Relaxed structures from a DFT study of interstitial Cr in BeO (P63mc)

They can include metastable forms and reference structures, such as a clean host or a free molecule. Learned potentials proposed many of the starting structures, and made any amorphous part.

A periodic cell (Be52CrO52, charge -4, net moment 2 μB), relaxed in r2SCAN with forces of up to 0.40 eV/Å left:
105
Lattice="6.7271 6.991 0 -2.6908 9.3213 0 4.0363 2.3303 8.741" pbc="T T T"
Be 0.007 6.284 0.019
Be 1.345 8.596 0.017
Be 4.042 8.605 0
Be 2.721 10.933 0.03
Be 5.406 10.902 0.031
Be 4.055 13.284 0.034
Be 5.433 6.352 0.092
Be -1.444 8.759 0.128
Be 1.373 13.282 0.073
O 0.351 0.5 0.915
O 1.606 4.123 1.465
O 4.162 3.979 1.632
O 0.067 10.808 1.607
O 5.089 11.163 1.566
O 0.048 6.21 1.667
O 2.71 6.318 1.668
O 1.346 8.563 1.686
O 3.896 8.614 1.661
Be 6.749 8.637 1.676
O 2.649 10.924 1.667
O 4.019 13.332 1.672
O 5.299 6.283 1.753
O -1.192 8.339 1.863
Be 4.021 5.438 2.179
Be 1.412 5.47 2.163
Be 2.66 7.816 2.201
Be -1.191 9.959 2.204
Be 1.363 10.133 2.19
Be 4.042 10.163 2.179
Be 2.674 12.499 2.166
Be 5.353 12.54 2.189
Be 4.035 14.841 2.228
Be 2.064 2.852 2.317
Be 0.093 7.698 2.271
Be 5.167 7.872 2.338
Cr 6.702 10.291 2.282
Be 6.729 8.592 3.735
O 1.356 5.447 3.837
O 2.712 12.456 3.839
O 2.732 3.054 3.891
O 4.008 5.439 3.857
O 0.06 7.736 3.928
O 8.157 7.677 3.915
O 2.676 7.799 3.869
O 1.361 10.099 3.856
O 4.009 10.135 3.864
O 5.387 12.472 3.858
O 4.024 14.801 3.876
O 5.254 7.736 3.951
Be 1.289 3.797 4.263
Be 4.015 3.885 4.324
O 6.591 10.095 4.283
Be 4.055 13.256 4.347
Be 2.677 6.228 4.368
Be 5.362 6.234 4.399
Be 1.358 8.563 4.414
Be 4.02 8.591 4.439
Be 0 10.861 4.419
Be 2.679 10.902 4.363
Be 6.757 13.188 4.405
Be 5.407 15.527 4.424
Be 5.319 10.905 4.482
O 4.099 13.284 5.948
O 4.044 3.934 5.97
O 2.684 6.282 6
O 5.412 6.256 6.017
O 9.435 8.57 6.05
O 2.679 10.913 5.998
O 8.094 10.94 6.039
O 6.748 13.232 6.048
O 1.359 8.594 6.054
O 4.026 8.621 6.064
O 5.306 10.964 6.126
O 5.422 15.558 6.064
O 6.758 8.555 6.222
Be 2.746 12.502 6.431
Be 2.67 3.156 6.519
Be 4.051 5.508 6.481
Be 6.733 10.107 6.5
Be 2.707 7.823 6.59
Be 5.428 7.844 6.564
Be 8.068 7.824 6.612
Be 1.349 10.159 6.596
Be 4.006 10.174 6.642
Be 8.093 12.447 6.567
Be 5.389 12.486 6.593
Be 4.068 14.81 6.556
Be 6.75 14.794 6.594
O 2.88 12.577 7.933
O 4.061 5.576 8.037
O 9.366 10.173 8.113
O 6.793 5.507 8.169
O 2.702 7.854 8.203
O 5.37 7.864 8.195
O 6.718 10.176 8.227
O 5.437 12.495 8.22
O 8.084 12.482 8.202
O 6.77 14.805 8.221
O 8.078 17.149 8.218
O 8.114 7.835 8.265
O 4.019 10.18 8.265
Be 4.097 3.973 8.548
Be 5.421 6.287 8.693
Be 6.74 8.613 8.729
Be 4.075 13.284 8.705

A periodic cell (Be52CrO52, charge -1, net moment 3 μB), relaxed in r2SCAN with forces of up to 0.26 eV/Å left:
105
Lattice="6.7271 6.991 0 -2.6908 9.3213 0 4.0363 2.3303 8.741" pbc="T T T"
Be 0.016 1.574 0.002
O 1.44 8.226 1.177
O -1.439 8.524 1.473
O 2.873 10.994 1.542
O -0.145 11.075 1.481
O 4.047 3.901 1.622
O 1.324 3.964 1.636
O 2.717 6.196 1.644
O 5.369 6.229 1.623
O -0.022 6.259 1.637
O 4.055 8.556 1.613
O 6.731 8.552 1.64
O 5.423 10.892 1.637
O 4.045 13.248 1.618
Be 0.076 7.931 1.908
Be -1.199 10.06 2.04
Be 2.67 3.16 2.125
Be 5.395 7.783 2.143
Be 4.05 10.119 2.144
Be 2.712 12.446 2.131
Be 4.027 14.779 2.122
Be 4.035 5.444 2.156
Be 1.329 5.504 2.162
Be 2.655 7.805 2.155
Cr 1.373 9.807 2.214
Be 6.748 10.107 2.153
Be 5.388 12.464 2.154
Be 0.001 9.15 3.484
O 2.661 3.16 3.811
O 4.036 5.417 3.818
O 1.321 5.488 3.826
O 5.417 7.771 3.806
O 4.021 10.101 3.825
O 6.733 10.101 3.817
O 2.686 12.439 3.805
O 5.361 12.427 3.816
O 3.974 14.763 3.817
O 2.837 7.674 3.885
O 8.101 7.73 3.912
O 6.528 14.749 4.12
O 1.253 10.254 4.15
Be 1.33 3.938 4.331
Be 4.035 3.892 4.339
Be 5.34 6.222 4.344
Be 1.572 8.506 4.289
Be 6.726 8.547 4.342
Be 5.372 10.882 4.331
Be 4.017 13.208 4.334
Be 2.712 6.18 4.377
Be 4.09 8.536 4.352
Be 2.691 10.925 4.393
Be 6.688 13.21 4.391
Be -0.045 11.048 4.506
Be 5.186 15.458 4.548
O 4.032 3.898 5.994
O 2.696 6.206 6.024
O 5.36 6.235 6
O 1.385 8.533 6.009
O 4.048 8.551 5.992
O 6.712 8.551 5.978
O 2.709 10.917 6.015
O 5.384 10.89 5.977
O 8.088 10.906 5.967
O 4.03 13.238 5.985
O 6.73 13.192 6.033
O 9.355 8.608 6.095
O 5.321 15.572 6.106
Be 2.701 7.769 6.548
Be 5.375 7.791 6.541
Be 1.334 10.105 6.495
Be 4.023 10.101 6.486
Be 6.76 10.105 6.465
Be 8.075 12.437 6.545
Be 2.688 12.454 6.527
Be 5.379 12.457 6.516
Be 6.739 14.773 6.518
Be 2.687 3.155 6.579
Be 4.033 5.448 6.55
Be 8.036 7.805 6.597
Be 3.995 14.783 6.576
O 6.811 10.088 8.046
O 3.992 10.092 8.074
O 2.681 12.454 8.14
O 5.381 12.463 8.133
O 8.038 17.092 8.132
O 4.048 5.458 8.194
O 6.708 5.493 8.167
O 2.695 7.774 8.194
O 5.379 7.808 8.184
O 8.06 7.791 8.215
O 9.437 10.13 8.202
O 8.094 12.434 8.171
O 6.728 14.789 8.161
Be 5.414 10.846 8.461
Be 2.653 10.881 8.615
Be 5.377 6.258 8.738
Be 4.029 8.578 8.718
Be 6.728 8.586 8.736
Be 9.415 8.563 8.715
Be 8.079 10.889 8.71
Be 6.754 13.239 8.702
Be 9.425 13.218 8.737
Be 4.022 13.258 8.679
Be 5.381 15.554 8.716
Be 8.068 15.555 8.706

A periodic cell (Be52CrO52, charge -1, net moment 1 μB), relaxed in r2SCAN with forces of up to 0.36 eV/Å left:
105
Lattice="6.7271 6.991 0 -2.6908 9.3213 0 4.0363 2.3303 8.741" pbc="T T T"
Be 0.013 1.573 0.006
Be 5.396 10.884 0.008
O 1.552 8.17 1.313
O -1.532 8.489 1.447
O -0.24 11.222 1.422
O 4.056 3.9 1.625
O 1.301 4.012 1.641
O 2.747 6.152 1.638
O 5.355 6.223 1.631
O -0.035 6.283 1.639
O 4.077 8.548 1.619
O 6.719 8.554 1.636
O 5.425 10.893 1.644
O 2.889 10.978 1.551
O 4.028 13.228 1.633
Be 0.042 8.025 1.831
Be -1.129 10.029 1.965
Cr 1.168 9.954 1.982
Be 2.652 3.224 2.136
Be 2.759 7.718 2.125
Be 5.416 7.779 2.147
Be 4.059 10.116 2.145
Be 2.703 12.418 2.143
Be 4.001 14.759 2.131
Be 4.053 5.424 2.159
Be 1.314 5.532 2.158
Be 6.754 10.104 2.152
Be 5.388 12.471 2.154
Be 0.014 9.249 3.387
O 2.678 3.146 3.815
O 4.034 5.439 3.822
O 1.328 5.489 3.827
O 2.713 7.758 3.821
O 5.389 7.771 3.813
O 4.028 10.102 3.816
O 6.738 10.101 3.82
O 2.675 12.417 3.817
O 5.375 12.445 3.822
O 4.004 14.754 3.828
O 8.086 7.72 3.962
O -0.054 7.817 4.09
O 1.283 10.079 4.09
Be 1.336 3.928 4.334
Be 4.035 3.898 4.344
Be 5.358 6.225 4.346
Be 4.051 8.549 4.337
Be 6.724 8.543 4.343
Be 5.38 10.886 4.331
Be 4.018 13.196 4.341
Be 2.696 6.213 4.355
Be 2.677 10.873 4.356
Be 6.706 13.226 4.379
Be 1.458 8.481 4.495
Be -0.017 11.002 4.465
Be 5.245 15.477 4.523
O 4.032 3.904 5.99
O 2.697 6.225 6.007
O 5.364 6.237 5.993
O 4.034 8.549 5.987
O 6.712 8.552 5.988
O 2.694 10.894 6.005
O 5.382 10.888 5.983
O 8.089 10.903 5.971
O 4.033 13.225 5.994
O 6.724 13.196 6.035
O 1.378 8.521 6.088
O 9.387 8.596 6.067
O 5.346 15.552 6.093
Be 4.037 5.451 6.546
Be 5.376 7.792 6.54
Be 1.333 10.107 6.529
Be 4.03 10.104 6.503
Be 6.755 10.106 6.478
Be 2.683 12.445 6.515
Be 5.378 12.44 6.537
Be 8.079 12.437 6.542
Be 2.692 3.148 6.568
Be 2.715 7.763 6.586
Be 8.049 7.797 6.575
Be 4.002 14.785 6.554
Be 6.722 14.756 6.564
O 6.712 5.515 8.135
O 4.015 10.1 8.116
O 6.812 10.086 8.066
O 2.672 12.449 8.126
O 8.031 17.083 8.134
O 4.049 5.459 8.189
O 2.7 7.773 8.213
O 5.378 7.81 8.183
O 8.071 7.787 8.199
O 9.439 10.121 8.194
O 5.389 12.448 8.185
O 8.104 12.432 8.169
O 6.722 14.777 8.184
Be 5.438 10.822 8.57
Be 2.641 10.882 8.621
Be 5.378 6.262 8.74
Be 4.032 8.575 8.74
Be 6.738 8.569 8.727
Be 9.416 8.559 8.723
Be 8.09 10.885 8.71
Be 6.769 13.231 8.723
Be 3.993 13.282 8.653
Be 8.064 15.549 8.729
Be 5.378 15.552 8.719

A periodic cell (Be52CrO52, charge -1, net moment 5 μB), relaxed in r2SCAN with forces of up to 0.24 eV/Å left:
105
Lattice="6.7271 6.991 0 -2.6908 9.3213 0 4.0363 2.3303 8.741" pbc="T T T"
Be 0.02 1.569 0.004
Be 1.346 3.923 0.001
Be -0.001 6.254 0.007
Be 5.402 10.877 0.013
O 1.446 8.179 1.276
O -1.467 8.532 1.431
O -0.273 11.129 1.384
O 2.993 11.046 1.474
O 4.046 3.899 1.617
O 1.324 3.987 1.643
O 2.734 6.18 1.642
O 5.367 6.223 1.625
O 4.059 8.546 1.605
O 6.709 8.542 1.645
O 5.45 10.882 1.648
O 4.046 13.264 1.631
O -0.038 6.272 1.654
Be 0.032 8.02 1.9
Be -1.195 10.038 2.02
Cr 1.399 10.104 2.025
Be 2.67 3.147 2.122
Be 2.692 7.772 2.111
Be 5.393 7.777 2.142
Be 4.069 10.112 2.143
Be 2.712 12.443 2.138
Be 4.03 14.785 2.112
Be 4.043 5.433 2.15
Be 1.321 5.518 2.158
Be 6.764 10.1 2.154
Be 5.39 12.465 2.152
Be 0.043 9.268 3.464
O 2.675 3.13 3.825
O 4.035 5.436 3.813
O 1.331 5.477 3.828
O 2.694 7.753 3.838
O 5.383 7.77 3.808
O 4.033 10.1 3.818
O 6.738 10.096 3.82
O 2.681 12.426 3.815
O 5.377 12.444 3.82
O 4.019 14.767 3.815
O 8.096 7.732 3.935
O -0.031 7.812 4.101
Be 1.337 3.921 4.332
Be 4.034 3.894 4.336
Be 5.357 6.224 4.339
Be 4.04 8.544 4.335
Be 6.71 8.548 4.345
O 1.223 10.028 4.272
Be 2.655 10.859 4.343
Be 5.377 10.883 4.329
Be 4.021 13.198 4.333
Be 2.7 6.207 4.35
Be 6.713 13.214 4.376
Be -0.037 11.018 4.53
Be 5.248 15.47 4.52
Be 1.461 8.442 4.58
O 4.026 3.901 5.984
O 2.705 6.216 6.005
O 5.365 6.234 5.988
O 4.03 8.541 5.985
O 6.704 8.549 5.984
O 2.699 10.898 5.999
O 5.382 10.882 5.971
O 8.083 10.902 5.968
O 4.031 13.232 5.978
O 6.726 13.192 6.025
O 1.385 8.484 6.144
O 9.353 8.614 6.11
O 5.344 15.56 6.082
Be 4.039 5.444 6.543
Be 5.37 7.789 6.541
Be 1.328 10.104 6.515
Be 4.023 10.1 6.488
Be 6.75 10.106 6.477
Be 2.681 12.442 6.496
Be 5.376 12.437 6.512
Be 8.083 12.434 6.529
Be 4.001 14.785 6.547
Be 2.684 3.16 6.582
Be 2.727 7.746 6.61
Be 8.032 7.801 6.594
Be 6.716 14.751 6.567
O 6.713 5.508 8.13
O 3.999 10.095 8.087
O 6.803 10.093 8.065
O 2.665 12.442 8.099
O 5.381 12.448 8.131
O 8.112 12.429 8.147
O 8.029 17.087 8.136
O 4.054 5.453 8.189
O 2.707 7.765 8.23
O 5.375 7.806 8.187
O 8.057 7.789 8.21
O 9.437 10.129 8.202
O 6.712 14.789 8.171
Be 5.417 10.828 8.541
Be 2.643 10.882 8.592
Be 3.988 13.268 8.617
Be 6.725 8.58 8.735
Be 9.412 8.562 8.716
Be 8.085 10.889 8.702
Be 6.783 13.24 8.665
Be 5.372 15.554 8.717
Be 8.066 15.552 8.724

A periodic cell (Be52CrO52, charge +4, net moment 2 μB), relaxed in r2SCAN with forces of up to 0.20 eV/Å left:
105
Lattice="6.7271 6.991 0 -2.6908 9.3213 0 4.0363 2.3303 8.741" pbc="T T T"
Be 1.352 3.906 0.026
Be -0.004 6.22 0.018
Be 2.681 6.232 0.019
Be 1.348 8.558 0.023
Be 4.006 8.579 0.048
Be 2.69 10.885 0.029
Be 5.371 10.895 0.019
Be 1.34 13.198 0.029
Be 0.021 10.884 0.072
Be 4.037 13.191 0.067
Cr 6.719 7.001 0.773
O 1.343 3.885 1.672
O 4.043 3.904 1.701
O -0.01 6.237 1.658
O 2.701 6.226 1.662
O 1.325 8.562 1.684
O 4.034 8.559 1.683
O 0.01 10.885 1.743
O 2.682 10.887 1.728
O 5.391 10.874 1.663
O 4.026 13.2 1.725
O 5.43 6.25 1.814
O 6.736 8.495 1.821
O -1.411 8.593 1.852
Be 2.684 3.143 2.205
Be 3.989 5.443 2.21
Be 1.339 5.456 2.194
Be 0.023 7.746 2.209
Be 2.672 7.77 2.197
Be 1.353 10.093 2.192
Be 4.052 10.117 2.199
Be 6.73 10.159 2.211
Be 2.68 12.434 2.191
Be 5.407 12.42 2.208
Be 5.253 7.855 2.381
Be -1.238 10.165 2.408
Be 4.042 14.63 2.393
O 1.341 5.455 3.844
O 2.686 7.777 3.839
O 6.731 10.108 3.849
O 2.689 3.131 3.898
O 4.035 5.459 3.868
O -0.013 7.765 3.853
O 5.365 7.785 3.926
O 4.049 10.099 3.863
O 5.394 12.431 3.853
O 4.037 14.75 3.939
O 8.083 7.793 3.969
O 1.34 10.113 4.014
O 2.685 12.438 4.006
Be 3.994 3.949 4.312
Be 2.746 10.853 4.255
Be 1.309 3.93 4.37
Be 2.665 6.236 4.375
Be 5.384 6.231 4.428
Be 1.334 8.451 4.359
Be 4.007 8.541 4.415
Be 6.699 8.588 4.428
Be -0.042 10.929 4.375
Be 5.408 10.891 4.381
Be 4.129 13.225 4.407
Be 6.731 13.202 4.401
Be 5.395 15.519 4.435
O 5.4 6.239 6.048
O 2.665 6.254 6.022
O 1.326 8.52 6.018
O 4.022 8.532 6.037
O 6.694 8.574 6.049
Be 1.347 10.045 5.974
O 5.412 10.89 6.024
O 8.061 10.905 6.029
Be 2.732 12.459 5.996
O 4.064 13.206 6.044
O 4.035 3.926 6.13
O 9.4 8.553 6.138
O 2.709 10.868 6.132
O 6.721 13.214 6.057
O 5.369 15.509 6.056
Be 2.62 3.172 6.418
Be 4.023 5.647 6.513
Be 7.896 7.677 6.519
Be 4.204 10.017 6.514
Be 2.667 7.788 6.595
Be 5.371 7.781 6.6
Be 6.733 10.123 6.593
Be 5.404 12.431 6.602
Be 8.055 12.466 6.584
Be 4.03 14.744 6.609
Be 6.715 14.745 6.604
Be 2.774 10.83 7.841
Be 4.101 4.016 7.86
Be 9.35 8.438 7.854
O 4.084 10.088 8.147
O 4.035 5.509 8.151
O 8.026 7.738 8.156
O 2.669 7.801 8.235
O 5.38 7.78 8.233
O 6.75 10.115 8.235
O 9.468 10.083 8.177
O 8.075 12.433 8.239
O 6.713 5.413 8.254
O 2.631 12.396 8.296
O 5.368 12.438 8.256
O 6.733 14.78 8.257
O 8.077 17.165 8.296

A periodic cell (Be112CrO112, charge +4, net moment 2 μB), relaxed in r2SCAN:
225
Lattice="-1.3454 11.6517 -4.3705 -9.4179 6.991 4.3705 9.4179 -2.3303 8.741" pbc="T T T"
O -1.347 8.547 -2.727
O -2.698 10.869 -2.728
O -0.003 10.876 -2.73
O -4.041 13.202 -2.724
Be -1.347 10.103 -2.2
Be -2.696 12.418 -2.189
O 1.339 10.122 -0.555
O -0.008 3.1 -0.547
O -1.342 5.443 -0.532
O -2.703 7.768 -0.546
O -0.021 7.768 -0.55
O -4.043 10.098 -0.545
O -1.353 10.106 -0.544
O -5.388 12.422 -0.544
O -2.697 12.429 -0.543
O -6.729 14.759 -0.515
Be -0.016 6.208 -0.064
Be 1.242 8.614 -0.143
Be 0.002 1.546 -0.01
Be -1.344 3.882 -0.01
Be -2.7 6.218 -0.01
Be -4.049 8.547 -0.004
Be -1.4 8.568 -0.045
Be -5.383 10.868 -0.007
Be -2.705 10.882 -0.01
Be -0.028 10.904 -0.019
Be -6.726 13.187 -0.031
Be -4.04 13.193 -0.015
Be -1.357 13.192 -0.006
Be -8.092 15.552 -0.037
O -0.012 1.539 1.643
O 1.331 3.819 1.627
O -1.344 3.884 1.65
O 2.683 6.043 1.618
O -5.381 6.219 1.647
O -6.732 8.549 1.64
O -4.054 8.548 1.643
O -1.41 8.569 1.628
O 1.19 8.629 1.62
O 4.231 8.66 1.607
O -8.072 10.875 1.641
O -5.385 10.874 1.638
O -2.704 10.884 1.643
O -0.022 10.905 1.645
O -9.42 13.207 1.644
O -4.038 13.202 1.636
O -1.354 13.218 1.643
O -4.037 3.887 1.654
O -2.69 6.219 1.65
O 0.027 6.232 1.672
Cr 2.738 7.797 1.738
O 2.69 10.867 1.652
O -6.727 13.209 1.664
O -8.071 15.537 1.665
O -5.387 15.535 1.661
Be -6.729 14.76 1.892
Be 1.26 5.267 2.09
Be -0.192 7.781 2.091
Be -8.094 12.412 2.146
Be -9.442 14.751 2.146
Be 1.339 0.773 2.173
Be -2.703 3.101 2.176
Be -0.033 3.057 2.177
Be 2.704 3.062 2.177
Be 4.152 5.326 2.215
Be -4.053 5.44 2.174
Be -1.404 5.406 2.179
Be -5.397 7.772 2.176
Be -2.752 7.768 2.177
Be -6.726 10.092 2.17
Be -4.046 10.097 2.174
Be -1.379 10.136 2.177
Be 1.305 10.259 2.217
Be 4.08 10.254 2.229
Be -5.36 12.409 2.152
Be -2.693 12.431 2.175
Be -0.017 12.469 2.184
Be -4.022 14.737 2.156
Be -8.078 17.121 2.151
Be 1.286 6.957 3.494
O 2.596 7.715 3.743
O 1.34 0.786 3.829
O 4.037 0.78 3.833
O -2.7 3.098 3.83
O -0.003 3.113 3.831
O 2.687 3.115 3.831
O 5.391 3.095 3.831
O -6.731 5.439 3.831
O -4.048 5.438 3.83
O -1.392 5.413 3.833
O 4.075 5.405 3.834
O 1.332 5.486 3.821
O 0.036 7.734 3.822
O -8.075 7.769 3.829
O -5.384 7.767 3.827
O -2.689 7.766 3.83
O 5.377 7.762 3.833
O -6.725 10.094 3.825
O -4.033 10.093 3.828
O -1.342 10.094 3.831
O 4.029 10.103 3.837
O 1.337 10.152 3.837
O -8.086 12.415 3.82
O -5.368 12.415 3.815
O -2.691 12.431 3.832
O -0.006 12.446 3.833
O -4.012 14.753 3.812
O -6.716 14.769 4.148
Be -6.721 13.086 4.228
Be -5.254 15.612 4.232
Be 4.036 -0.751 4.348
Be -4.027 3.893 4.334
Be -8.081 10.819 4.324
Be -4.018 13.196 4.347
Be 2.69 1.542 4.365
Be 5.39 1.55 4.369
Be -1.371 3.841 4.372
Be 1.34 3.784 4.399
Be 4.064 3.825 4.388
Be -8.073 6.222 4.36
Be -5.396 6.221 4.354
Be -2.744 6.217 4.373
Be 5.431 6.202 4.392
Be -6.73 8.532 4.358
Be -4.058 8.543 4.364
Be -1.439 8.594 4.4
Be 4.14 8.607 4.403
Be 6.759 8.556 4.379
Be -5.373 10.84 4.351
Be -2.704 10.883 4.365
Be -0.038 10.932 4.388
Be 2.705 10.932 4.397
Be -1.345 13.219 4.367
Be -0.212 6.097 4.531
Be 2.853 6.071 4.494
Be 1.299 8.759 4.495
O 6.746 -0.742 6.022
O 2.688 1.561 6.016
O 5.385 1.557 6.02
O -1.352 3.885 6.015
O 1.343 3.892 6.007
O 4.039 3.883 6.02
O 6.729 3.884 6.016
O -5.386 6.218 6.008
O -2.695 6.212 6.016
O 2.698 6.207 6.028
O 5.382 6.21 6.016
O -6.727 8.533 6.014
O -4.031 8.535 6.013
O -1.342 8.541 6.007
O 4.025 8.538 5.992
O 1.341 8.558 6.03
O -5.369 10.845 6.015
O -2.688 10.872 6.015
O -0.001 10.881 6.022
O 2.689 10.883 6.027
O -4.045 13.212 6.02
O -1.343 13.21 6.017
O 1.347 13.21 6.022
O -2.655 15.538 6.019
O -0.022 6.204 6.055
Be 8.067 3.108 6.544
Be 6.73 5.431 6.548
Be -4.05 5.465 6.527
Be -5.383 7.768 6.545
Be 4.039 0.821 6.556
Be 6.744 0.814 6.559
Be -0.007 3.106 6.559
Be 2.699 3.108 6.565
Be 5.391 3.109 6.559
Be -1.386 5.417 6.598
Be 1.343 5.419 6.591
Be 4.069 5.417 6.592
Be -2.699 7.765 6.559
Be -0.02 7.777 6.591
Be 2.701 7.773 6.577
Be 5.392 7.759 6.561
Be -4.013 10.067 6.553
Be -1.344 10.107 6.562
Be 1.342 10.138 6.589
Be 4.036 10.107 6.557
Be -2.653 12.412 6.554
Be 0.004 12.442 6.554
Be 2.688 12.445 6.554
Be -3.882 14.723 6.597
Be -1.305 14.762 6.557
O 8.067 -1.556 8.202
O 4.041 0.79 8.202
O 6.729 0.785 8.208
O 0.007 3.114 8.199
O 2.693 3.113 8.2
O 5.386 3.112 8.205
O -1.353 5.436 8.218
O 1.344 5.438 8.204
O 4.034 5.435 8.207
O -4.03 5.465 8.183
O -2.683 7.775 8.199
O -0.001 7.771 8.205
O 2.688 7.767 8.195
O -1.342 10.1 8.199
O 1.344 10.102 8.212
O -2.683 12.428 8.198
O 0.001 12.432 8.204
O -1.344 14.759 8.203
Be 2.691 1.571 8.743
Be 5.387 1.57 8.743
Be -1.307 3.888 8.739
Be 1.356 3.884 8.745
Be 4.037 3.882 8.745
Be -2.671 6.249 8.741
Be 0.005 6.217 8.748
Be 2.691 6.211 8.744
Be 1.345 8.541 8.741
Be -1.344 8.555 8.743
Be -2.682 10.869 8.74
Be -0.008 10.88 8.734
Be -1.339 13.21 8.735
Be 6.755 -0.751 8.752
O 1.355 3.889 10.386
O 0.004 6.218 10.385
O -1.339 8.556 10.387
Be 2.695 3.117 10.918
Be 1.35 5.442 10.922
Be -1.321 5.453 10.928
Be -0.002 7.766 10.914
